When K2TlScBr6 (space group Fm-3m) (at 4 GPa) is calculated with GGA-PBEsol, the lattice parameter a is 10.85 Å, the density ρ is 4.197 g/cm³, the average nearest-neighbor distance is 2.838 Å, the distance from potassium to the closest atom in its first coordination shell is 3.840 Å, the longest K–X distance (X = first-shell neighbor) is 3.840 Å and the relative change in volume ΔV/V0 is -13.57 %.

When Al₄PAs₂Sb (space group Pmm2, no. 25) is calculated with GGA-PBEsol, the lattice parameter a is 4.062 Å, the b-axis length is 8.149 Å, the cell length c is 5.727 Å, the density ρ is 3.596 g/cm³ and the average nearest-neighbor distance is 2.444 Å.

We ran GGA-PBEsol on In6Se7 (space group P21/m) and found that its lattice parameter a is 9.382 Å, its b-axis length is 4.060 Å, its cell length c is 17.43 Å, its density ρ is 6.316 g/cm³, its average nearest-neighbor distance is 2.717 Å and its cell angle beta (conventional cell) is 100.5 °. In experiments on it, a = 9.433 Å (on the paper's own axes).

We ran GGA-PBE on ScAlAs₂ (space group R3̄m, no. 166) and found that its lattice parameter a is 3.805 Å, its cell length c is 18.84 Å, its density ρ is 4.676 g/cm³ and its average nearest-neighbor distance is 2.671 Å.

We ran rev-vdW-DF2 on InB7N8 (space group Amm2) and found that its lattice parameter a is 2.596 Å, its b-axis length is 12.82 Å, its cell length c is 9.373 Å, its density ρ is 3.222 g/cm³, its average nearest-neighbor distance is 1.482 Å and its distance from nitrogen to the closest atom in its first coordination shell is 1.349 Å.

When a two-dimensional crystal of NbWSe₄ is calculated with GGA-PBEsol, the lattice parameter a is 3.353 Å, the b-axis length is 5.801 Å, the average nearest-neighbor distance is 2.536 Å and the vertical distance between the top and bottom atoms is 3.402 Å.

We ran GGA-PBEsol on MnS (manganese monosulfide) (space group R3̄m, no. 166) (+1.5% biaxial strain in the (10-10) plane) and found that its lattice parameter a is 3.557 Å, its cell length c is 8.782 Å, its density ρ is 4.447 g/cm³, its average nearest-neighbor distance is 2.517 Å, its distance from sulfur to the closest atom in its first coordination shell is 2.517 Å and its longest S–X distance (X = first-shell neighbor) is 2.541 Å. Experimentally, unstrained MnS (Fm-3m) has a density of 4 g/cm³.

We ran GGA-PBEsol on a two-dimensional crystal of CdI₂ (cadmium(II) iodide) and found that its lattice parameter a is 4.224 Å, its average nearest-neighbor distance is 2.976 Å, its vertical distance between the top and bottom atoms is 3.412 Å, its distance from iodine to the closest atom in its first coordination shell is 2.976 Å and its longest I–X distance (X = first-shell neighbor) is 2.976 Å.

We ran GGA-PBEsol on CoAg2Al (space group P3m1) (at 10 GPa) and found that its lattice parameter a is 2.742 Å, its cell length c is 8.382 Å, its density ρ is 9.179 g/cm³, its average nearest-neighbor distance is 2.511 Å, its distance from cobalt to the closest atom in its first coordination shell is 2.359 Å and its longest Co–X distance (X = first-shell neighbor) is 2.742 Å.

We ran GGA-PBE on TmCo₉Sn₄ (space group I4/mcm, no. 140) and found that its lattice parameter a is 8.322 Å and its cell length c is 12.19 Å.

We ran GGA-PBE on ordered Ge₂.₅Si₀.₅N₄ (space group F4̄3m, no. 216) (+2% biaxial strain in the (111) plane) and found that its lattice parameter a is 8.319 Å, its density ρ is 5.808 g/cm³, its average nearest-neighbor distance is 1.919 Å, its distance from nitrogen to the closest atom in its first coordination shell is 1.825 Å, its longest N–X distance (X = first-shell neighbor) is 2.055 Å and its out-of-plane strain normal to (111) is -0.547 %.

When Ba2TiSnO6 (space group P4/mmm) is calculated with GGA-PBEsol, the lattice parameter a is 4.067 Å, the cell length c is 8.098 Å, the density ρ is 6.659 g/cm³, the average nearest-neighbor distance is 2.166 Å, the distance from titanium to the closest atom in its first coordination shell is 1.947 Å and the longest Ti–X distance (X = first-shell neighbor) is 2.034 Å.

We ran GGA-PBEsol on ordered Hf₀.₇₅Zr₀.₂₅O₂ (space group P1, no. 1) (+1.5% biaxial strain in the (001) plane) and found that its lattice parameter a is 5.087 Å, its b-axis length is 5.110 Å, its cell length c is 5.164 Å, its density ρ is 9.336 g/cm³, its average nearest-neighbor distance is 2.072 Å and its distance from hafnium to the closest atom in its first coordination shell is 2.039 Å.

We ran rev-vdW-DF2 on GeSb₂S₄ (space group R3m, no. 160) (-1.5% biaxial strain in the (0001) plane) and found that its lattice parameter a is 3.805 Å, its cell length c is 38.34 Å, its density ρ is 4.605 g/cm³, its average nearest-neighbor distance is 2.648 Å, its distance from antimony to the closest atom in its first coordination shell is 2.651 Å and its longest Sb–X distance (X = first-shell neighbor) is 2.901 Å.

When ordered Si₀.₅Ge₀.₅ (space group Pm, no. 6) is calculated with GGA-PBE, the lattice parameter a is 6.867 Å, the b-axis length is 3.972 Å, the cell length c is 6.867 Å, the density ρ is 3.786 g/cm³, the average nearest-neighbor distance is 2.406 Å and the cell angle beta (conventional cell) is 109.4 °.

We ran GGA-PBEsol on Cd₂AsI (space group R3m, no. 160) and found that its lattice parameter a is 4.480 Å, its cell length c is 22.54 Å, its density ρ is 5.425 g/cm³ and its average nearest-neighbor distance is 2.662 Å.